Formula  Space group  Functional  Result  experiment
cadmium tantalum oxide (Cd2Ta2O7)  Fd-3m  HSE06  computed least direct gap 4.11 eV; density 8.27 g/cm³; energy above competing phases -24 meV/atom  -
silver cadmium gallium sulfide (AgCdGaS3)  Cm  HSE06  computed least direct gap 1.56 eV; computed band gap with spin-orbit coupling 1.54 eV  -
Cs3Bi2I6Cl3  P-3m1  HSE06  computed least direct gap 2.68 eV; computed band gap with spin-orbit coupling 1.88 eV  optical gap 2.07 eV
ZnTe  F-43m  HSE06  computed least direct gap 2.24 eV; computed band gap with spin-orbit coupling 1.93 eV  band gap 2.25 eV (sphalerite, at Γ), band gap 2.26 eV (298 K)
silver copper sulfide (AgCuS)  Pnma  HSE06  computed least direct gap 1.23 eV; computed band gap with spin-orbit coupling 1.23 eV  AgCuS (room-temperature orthorhombic (beta), Cmc21): band gap 1.25 eV (powder, 300 K, diffuse reflectance), band gap 0.9 eV (optical diffuse reflectance)
cubic HgF2  -  r2SCAN  computed least direct gap 1.48 eV; computed band gap with spin-orbit coupling 1.05 eV  -
TaBO4  I41/amd  HSE06  computed least direct gap 5.30 eV; computed band gap with spin-orbit coupling 5.26 eV; density 8.04 g/cm³; energy above competing phases -56 meV/atom  density 7.86 g/cm³ (behierite)
palmierite-type Ba3Nb2O8  R-3m  HSEsol  computed least direct gap 6.23 eV; density 5.49 g/cm³; energy above competing phases 46 meV/atom  -